Calculated properties

Experiment gives Na3P (P63/mmc) a bulk modulus of 26.5 GPa (hexagonal Na3As-type, powder, 300 K, XRD pressure-volume data). PET-OMat-S (machine-learned potential) predicts that hexagonal Na3P [P63/mmc] has a compression modulus of 24 GPa. rev-vdW-DF2 gives L12 Au<sub>3</sub>Pt [Pm-3m, no. 221] a compression modulus of 179 GPa. PET-OMAD-S+D3(BJ) (machine-learned potential) predicts that InGaS2 [P63mc] has a compression modulus of 41 GPa. PET-OMAD-S (machine-learned potential) predicts that Sc<sub>3</sub>Y<sub>2</sub>N<sub>5</sub> [R-3m, no. 166] has a compression modulus of 185 GPa. PET-OMat-S (machine-learned potential) predicts that Al<sub>2</sub>Ga<sub>2</sub>Sb<sub>3</sub>As [Amm2, no. 38] has a compression modulus of 50 GPa. GGA-PBEsol predicts that Sn<sub>4</sub>SSe<sub>3</sub> [Pmmm, no. 47] (same cell size and shape as Cd<sub>4</sub>SSe<sub>3</sub>) has a compression modulus of 111 GPa. GGA-PBEsol predicts that GaLiAu [F-43m, no. 216] (same cell size and shape as AuZnGa) has a compression modulus of 63 GPa. As measured, ZrN (Fm-3m) has a bulk modulus of 248 GPa. GGA-PBE predicts that ZrN [P63/mmc] has a compression modulus of 246 GPa.